Computed values

1. tetragonal Bi2O3 in P4/nmm: HSE06+D3 magnetic moment per atom 0.00 μ_B/atom
2. TaNbC2 in R-3m: r²SCAN magnetic moment per atom 0.00 μ_B/atom
3. tetragonal Li2MgSnSe4 in I-4: HSE06 theoretical bandgap 2.81 eV; vs experimental value: Li2MgSnSe4 (orthorhombic diamond-like, Pmn21): band gap = 2.62 eV (powder, 300 K, UV-vis-NIR diffuse reflectance)
4. tetragonal FeAlN2 in I-42d: HSE06 theoretical bandgap 3.23 eV
5. orthorhombic Ti2FeCo3GaGe in Cmme, (100) slab: r²SCAN γ_surf 2.14 J/m2
6. triclinic ordered NiGe0.125Si0.875 in P-1, (02-1) slab, NM calculation: r²SCAN γ_surf 1.88 J/m2
7. cubic PbPtTe in P2_13: r²SCAN magnetic moment per atom 0.00 μ_B/atom
8. tetragonal CeThO4 in I4_1/amd, (111) slab: r2SCAN+rVV10 γ_surf 1.29 J/m2
9. triclinic BiTcO5 in P-1: HSE06 theoretical minimum direct energy gap 2.82 eV
10. NiGe2 in Cmcm: r²SCAN magnetic moment per atom 0.00 μ_B/atom
11. orthorhombic BaZnSe2 in Pnma: r2SCAN+rVV10 crystal density 5.39 g/cc, signed distance to the hull of all other phases (positive above) 42 meV atom⁻¹, cohesive energy 3.91 eV per atom
12. orthorhombic RbDy2CuS4 in Cmcm, (110) slab: r2SCAN+rVV10 γ_surf 0.76 J/m2
13. monoclinic MgPH in C2: HSE06 with spin-orbit coupling where it matters, averaged at 300 K, over all directions average effective mass of holes with the HSE06 hybrid functional 0.84 m0
14. orthorhombic Th2CuAl in Amm2: r²SCAN (remark: the magnetic order is undecided) magnetic moment per atom 0.15 μ_B/atom
15. hexagonal Rb2Si4O9 in P6_3/m, gap: G0W0, wavelength: 193, thickness: 500: r2SCAN with independent particles and G0W0's gap, at 193 nm refractive index n at 193 nm (below the direct band gap) 1.66, birefringence at 193 nm (if below the direct band gap) 0.023
16. tetragonal FeCo3Ga2 in P4/mmm: r²SCAN crystal density 8.86 g/cc, signed distance to the hull of all other phases (positive above) 25 meV atom⁻¹, cohesive energy 4.28 eV per atom, D(EF) 0.33 per eV per atom
17. orthorhombic BePtBr6 in Ibam: r²SCAN magnetic moment per atom 0.00 μ_B/atom
18. orthorhombic HoErB8 in Cmmm: r2SCAN+rVV10 (remark: 4f levels left out) theoretical bandgap 0.00 eV
19. tetragonal BeIn2S4 in I-4: HSE06 theoretical minimum direct energy gap 2.93 eV, crystal density 3.90 g/cc, signed distance to the hull of all other phases (positive above) 24 meV atom⁻¹
20. hexagonal Pt2TlIn in P-6m2: r²SCAN shear modulus G 31 GPa, E 87 GPa
21. KCuHfS3 in Cmcm: r²SCAN cell volume per atom 21.3 Å³/atom
22. orthorhombic BaLaYSnOS in Cmcm: r2SCAN+rVV10 shear modulus G 34 GPa, E 87 GPa
23. orthorhombic Ta2NbCo3Si3 in Imm2, (051) slab, NM calculation: r²SCAN (remark: may be polar) γ_surf 2.89 J/m2
24. tetragonal ordered CoGa0.75Al0.25 in I4/mmm: r²SCAN shear modulus G 99 GPa, E 252 GPa